Simulation summary

Within HSE06, orthorhombic LiAlTe2 (Pna21) is found to have a theoretical least direct gap of 3.28 eV and a theoretical band gap with spin-orbit coupling of 2.84 eV.

Within HSE06, Mn3Ga2O8 (C2/m) is found to have a theoretical least direct gap of 3.19 eV, a density of 5.09 g/cm³ and an energy above competing phases of -4 meV/atom.

Cs7Zn12InSe16 (P1) was studied in HSE06, where its theoretical least direct gap equals 2.68 eV and its theoretical band gap with spin-orbit coupling equals 2.48 eV.

Within r2SCAN, As7PO20 (P1) is found to have a theoretical least direct gap of 2.18 eV and a theoretical band gap with spin-orbit coupling of 2.16 eV.

Measurements on KCuHfS3 (Cmcm) find an optical gap of 1.7 eV (roughly, at an unstated temperature, by diffuse reflectance, on a powder) and a band gap of 1.7 eV (powder, diffuse reflectance). Within HSE06, orthorhombic KCuHfS3 (Cmcm) is found to have a theoretical least direct gap of 1.68 eV and a theoretical band gap with spin-orbit coupling of 1.64 eV.

Within r2SCAN, Cs2RbLuH6 (Fm-3m) is found to have a theoretical least direct gap of 3.31 eV.

Within HSE06, LiLa5Si4ON10 (P1) is found to have a theoretical least direct gap of 3.47 eV and a theoretical band gap with spin-orbit coupling of 3.41 eV.

rhombohedral YCu2ScO4 (R-3m) was studied in HSE06, where its theoretical least direct gap equals 3.78 eV.

HgInPSe (R3m) was studied in HSE06, where its theoretical least direct gap equals 0.64 eV and its theoretical band gap with spin-orbit coupling equals 0.54 eV.

Within r2SCAN, orthorhombic MgAl2O4 (Imma) is found to have a theoretical least direct gap of 5.68 eV.

orthorhombic TaVO5 (Pnma) was studied in HSE06, where its theoretical least direct gap equals 3.58 eV and its theoretical band gap with spin-orbit coupling equals 3.55 eV.

Within HSE06, trigonal Ni6Al2O9 (P-31m) is found to have a theoretical least direct gap of 5.09 eV, a density of 5.87 g/cm³ and an energy above competing phases of 59 meV/atom.

trigonal PbMgCl6 (P-31c) was studied in HSE06, where its theoretical least direct gap equals 2.92 eV and its theoretical band gap with spin-orbit coupling equals 2.92 eV.

Within HSE06, monoclinic EuBO3 (P21/c) is found to have a theoretical least direct gap of 3.22 eV.

Within HSE06, AgCd2InS4 (Cmmm) is found to have a theoretical least direct gap of 0.78 eV and a theoretical band gap with spin-orbit coupling of 0.77 eV.

V2Mo3O12 (C2/c) was studied in r2SCAN+U, where its theoretical least direct gap equals 1.16 eV.

Within r2SCAN, monoclinic Li5AlTe4 (P21/m) is found to have a theoretical least direct gap of 2.52 eV.

Within HSE06, orthorhombic PbHfS3 (Pnma) is found to have a theoretical least direct gap of 2.17 eV and a theoretical band gap with spin-orbit coupling of 2.01 eV.

RhTaO4 (I41md) was studied in HSE06, where its theoretical least direct gap equals 2.75 eV and its theoretical band gap with spin-orbit coupling equals 2.72 eV.

Experimentally, CdIn2Te4 (I-4) has a smallest direct gap of 1.25 eV (293 K, unpolarized, optical absorption). defect chalcopyrite CdIn2Te4 was studied in r2SCAN+rVV10, where its theoretical least direct gap equals 1.34 eV.

Within HSE06, triclinic ZrNb2Cl6 (P-1) is found to have a theoretical least direct gap of 1.49 eV.

monoclinic Al2TeSe2 (Cc) was studied in HSE06, where its theoretical least direct gap equals 1.95 eV and its theoretical band gap with spin-orbit coupling equals 1.85 eV.

monoclinic Rb4NaVWO4F8 (Cm) was studied in HSE06, where its theoretical least direct gap equals 4.68 eV and its theoretical band gap with spin-orbit coupling equals 4.60 eV.

orthorhombic GaSbO4 (Pnc2) was studied in HSE06, where its theoretical least direct gap equals 3.30 eV and its theoretical band gap with spin-orbit coupling equals 3.30 eV.